Computed values

formula & symmetry & system & functional & remark & result & experiment \\
\hline
tetragonal InAl$_4$N$_3$As$_2$ & I$\bar{4}$m2 & - & GGA-PBEsol & - & bulk modulus K 121 GPa & - \\
rhombohedral LaFCl$_2$ & R3m & - & SevenNet-l3i5+D3(BJ) (machine-learned potential) & - & average volume per atom 23.4 Å3/atom & - \\
trigonal ordered Sn$_{0.25}$Si$_{0.75}$ & P3m1 & - & B1WC & - & calculated band gap E$_g$ 0.66 eV & - \\
hexagonal ordered ZnS$_{0.5}$Se$_{0.5}$ & P6$_3$mc & - & GGA-PBEsol & without LO-TO splitting & highest optical phonon frequency at Γ 330 cm^-1 & - \\
hexagonal CdO & P6$_3$/m & - & SCAN & doubtful: it includes the strain energy of another functional's geometry & ΔE$_f$ -1.09 eV atom⁻¹ & CdO (Fm-3m): formation enthalpy -258.4 kJ/mol (298 K, Kubaschewski thermochemical tables) \\
tetragonal Sc$_6$Co$_4$NiPd & I4/mmm & - & r²SCAN & - & density of electronic states g(E) within roughly 0.4 eV on either side of the Fermi level 0.397 states/eV per atom; spin polarization near the Fermi level 33.01 %; ω$_{max}$(Γ) of the simulation cell 283.7 cm^-1; maximum local spin moment 1.223 μB; mixing enthalpy with respect to P4/mmm Sc$_3$Co$_2$Pd and P4/mmm Sc$_3$Co$_2$Ni 6.160 meV atom⁻¹ & - \\
PdCu & C2/m & - & r²SCAN & - & density 10.64 g cm⁻³; nearest-neighbor distance averaged over all atoms 2.563 angstrom; unit-cell parameter a 8.985 angstrom; b lattice parameter 2.763 angstrom; length of lattice vector c 4.434 angstrom; cell angle beta (conventional cell) 105.5 ° & - \\
monoclinic Cd$_3$Ga$_3$Bi$_3$SeS$_2$ & Cm & - & BEEF-vdW & - & density of electronic states g(E) within roughly 0.4 eV on either side of the Fermi level 0.076 states/eV per atom & - \\
monoclinic K$_2$YBiS$_4$ & P2/m & - & r2SCAN+D3(BJ) & - & calculated smallest direct gap 2.645 eV & - \\
triclinic CuAl$_7$ & P$\bar{1}$ & same cell size and shape as AgAl$_7$ & SCAN & - & density of electronic states g(E) within roughly 0.2 eV on either side of the Fermi level 0.347 states/eV per atom & - \\
tetragonal Nb$_2$RuZn & P4/mmm & - & r²SCAN & - & density of electronic states g(E) within roughly 0.4 eV on either side of the Fermi level 0.727 states/eV per atom; ω$_{max}$(Γ) of the simulation cell 224.6 cm^-1 & - \\
Fe2GaAl & I4/mmm & - & GGA-PBEsol & - & net magnetic moment μ 0.33 μ_B/atom & - \\
rhombohedral Ca$_4$N$_2$HCl & R$\bar{3}$m & - & r²SCAN & - & lowest zone-center optical phonon frequency (negative if imaginary) 68.22 cm^-1; direction-averaged optical dielectric constant 4.529; n$_∞$ (orientational average) 2.128; linear birefringence (e-ray index minus o-ray index) -0.060 & - \\
tetragonal NbAuAl$_2$ & P4/mmm & (100) plane strained biaxially by +1% & PET-OMat-S (machine-learned potential) & - & average volume per atom 16.5 Å3/atom & - \\
rhombohedral CsCl$_3$ & R$\bar{3}$m & - & r²SCAN & - & calculated band gap E$_g$ 2.82 eV & - \\
trigonal CaInVF$_6$ & P312 & uniaxially strained by -0.75% along [0001] & HSE & doubtful: two programs disagree under PBEsol & length of lattice vector c 5.797 angstrom & - \\